Calculated properties

orthorhombic Sr$_2$MgPt$_2$ in Immm was studied in r2SCAN meta-GGA, where its CIELAB lightness L* equals 71, its a* (CIELAB colour) equals 8, its CIELAB yellow-blue coordinate b* equals 6 and its C* value in CIELAB color space equals 10.
monoclinic Cd$_3$AsI$_2$Br in Pm was studied in r2SCAN+rVV10, where its average volume per atom equals 36 A^3/atom.
K2UMoO6(IO3)2 in P21/c, #14 was studied in r2SCAN meta-GGA, where its E$_{hull}$ equals 0.0 meV per atom, its cohesive energy (E$_{coh}$) equals 4.51 eV atom⁻¹, its crystallographic density D$_x$ equals 4.54 g/cm^3 and its ΔH$_f$ (incl. SOC) equals -1.761 eV atom⁻¹.
orthorhombic Sr$_2$AgZn in Amm2 was studied in r2SCAN meta-GGA, where its stiffness matrix element C$_{11}$ equals 47.5 GPa, its stiffness matrix element C$_{12}$ equals 23.6 GPa, its stiffness matrix element C$_{13}$ equals 21.6 GPa, its stiffness matrix element C$_{22}$ equals 37.0 GPa, its stiffness matrix element C$_{23}$ equals 21.6 GPa and its stiffness matrix element C$_{33}$ equals 34.2 GPa.
tetragonal MnRuIr$_2$ in I4/mmm was studied in r2SCAN meta-GGA, where its Ir–Ir nearest-neighbor distance equals 2.69 angstrom and its shortest Mn–Ru bond length equals 2.69 angstrom.
Within r2SCAN+U, orthorhombic Ag$_2$MnHCl$_6$ in Pnnm is found to have a mean Bader effective charge Q$_B$ of Ag of 0.69 e, a mean Bader effective charge Q$_B$ of Mn of 1.55 e, a mean Bader effective charge Q$_B$ of H of 0.43 e and a mean Bader effective charge Q$_B$ of Cl of -0.56 e.
Within r2SCAN meta-GGA, La5Ge3 in P63/mcm is found to have a germanium site moment of -0.04 μ_B.
Within r2SCAN meta-GGA, La2CoPN in P21/m is found to have an average Bader volume per La atom of 21.6 Å3, an average Bader volume per Co atom of 14.1 Å3, an average Bader volume per P atom of 26.2 Å3 and an average Bader volume per N atom of 14.6 Å3.
RbIn5S8 in C2/m was studied in r2SCAN meta-GGA, where its average Bader volume per Rb atom equals 29.1 Å3, its average Bader volume per In atom equals 15.8 Å3 and its average Bader volume per S atom equals 28.8 Å3.
monoclinic Li$_2$CaNpF$_8$ in C2 was studied in r2SCAN+U, where its mean Bader effective charge Q$_B$ of Li equals 0.92 e, its mean Bader effective charge Q$_B$ of Ca equals 1.70 e, its mean Bader effective charge Q$_B$ of Np equals 2.86 e and its mean Bader effective charge Q$_B$ of F equals -0.80 e.
Experiment gives MnNi3 (Pm-3m) an ordered moment of 3.18 μB (for Mn, ordered alloy, average Mn moment). Experiment gives MnNi3 (alloy, Pm-3m) an ordered moment of 0.3 μB (for Ni, Neutron diffraction). hexagonal MnNi$_3$ in P6$_3$/mmc was studied in r2SCAN meta-GGA, where its manganese site moment equals 3.57 μ_B and its nickel site moment equals 0.76 μ_B.
orthorhombic NdFeSi$_2$ in Cmcm was studied in r2SCAN meta-GGA, where its total magnetic moment μ$_{tot}$ excluding 4f electrons equals 0.00 μB per formula unit.
tetragonal Ca$_2$Rh$_4$ZnGa$_3$ in P$\bar{4}$m2 was studied in r2SCAN meta-GGA, where its Ca 3d partial density of states at the Fermi level per eV per Ca atom equals 0.16, its Rh 4d partial density of states at the Fermi level per eV per Rh atom equals 0.33, its Zn 3d partial density of states at the Fermi level per eV per Zn atom equals 0.011, its Ga 4s partial density of states at the Fermi level per eV per Ga atom equals 0.058 and its Ga 4p partial density of states at the Fermi level per eV per Ga atom equals 0.31.
monoclinic TlBr$_2$F in C2/m was studied in r2SCAN+rVV10, where its hole DOS mass m$_{dh}$ equals 5.2 m0, its effective density of states in the valence band at room temperature equals 3e+20 per cm³ and its energy separation ΔE to the next valence band equals 0.03 eV.
orthorhombic MnSnO$_3$ (manganese metastannate) in Pnma was studied in r2SCAN+U, where its electron density-of-states effective mass equals 0.29 m0, its N$_c$ at room temperature equals 3.9e+18 per cm³, its CB1–CB2 separation within the CBM spin channel equals 2.66 eV, its hole effective mass equals 3.7 m0, its hole DOS mass m$_{dh}$ equals 5.0 m0 and its effective density of states in the valence band at room temperature equals 2.8e+20 per cm³.
Within r2SCAN meta-GGA, tetragonal Hf$_2$TiIn in P4/mmm is found to have an average volume per atom of 21 A^3/atom.
Ag2ZrSe3 in P1 was studied in r2SCAN + spin-orbit coupling, where its valence-band spin splitting Δ$_v$ equals 20 meV and its spin splitting Δ$_{CB}$ equals 5 meV.
monoclinic Tl$_2$CO$_3$ (thallous carbonate) in C2/m was studied in r2SCAN+rVV10, where its stiffness matrix element C$_{44}$ equals 6.1 GPa, its stiffness matrix element C$_{55}$ equals 11.6 GPa, its stiffness matrix element C$_{66}$ equals 7.7 GPa, its stiffness matrix element C$_{15}$ equals -2.6 GPa, its stiffness matrix element C$_{25}$ equals 3.3 GPa and its stiffness matrix element C$_{35}$ equals -5.3 GPa.
tetragonal Cs$_2$PdSe$_8$ in I4$_1$/acd was studied in r2SCAN + spin-orbit coupling, where its E$_g$ (r2SCAN+SOC) equals 1.39 eV.
Sc8MgC4 in C2/m was studied in r2SCAN meta-GGA, where its product of resistivity and electron mean free path along the least favourable axis equals 63.8 ×10⁻¹⁶ Ω m² and its charge-current spin polarization P$_j$ equals 28 %.
monoclinic Eu$_2$VO$_4$ in C2/m was studied in r2SCAN+U, where its Eu 5d partial density of states at the Fermi level per eV per Eu atom equals 0.037, its Eu 4f partial density of states at the Fermi level per eV per Eu atom equals 3.07, its V 3d partial density of states at the Fermi level per eV per V atom equals 0.88 and its O 2p partial density of states at the Fermi level per eV per O atom equals 0.12.
trigonal Cs$_2$KSb$_2$Cl$_9$ in P$\bar{3}$m1 was studied in r2SCAN+rVV10, where its average Bader volume per Cs atom equals 37.6 Å3, its average Bader volume per K atom equals 26.3 Å3, its average Bader volume per Sb atom equals 18.0 Å3 and its average Bader volume per Cl atom equals 33.6 Å3.
Within r2SCAN meta-GGA, the cerium ruthenium germanide CeRu2Ge2 in I4/mmm is found to have an ε$_1$ at 633 nm of 5.6 and an ε″(633 nm) of 19.
monoclinic HgOsO$_4$ in C2/c was studied in r2SCAN+rVV10, where its Hg 5d partial density of states at the Fermi level per eV per Hg atom equals 0.008, its Os 5d partial density of states at the Fermi level per eV per Os atom equals 0.89 and its O 2p partial density of states at the Fermi level per eV per O atom equals 0.29.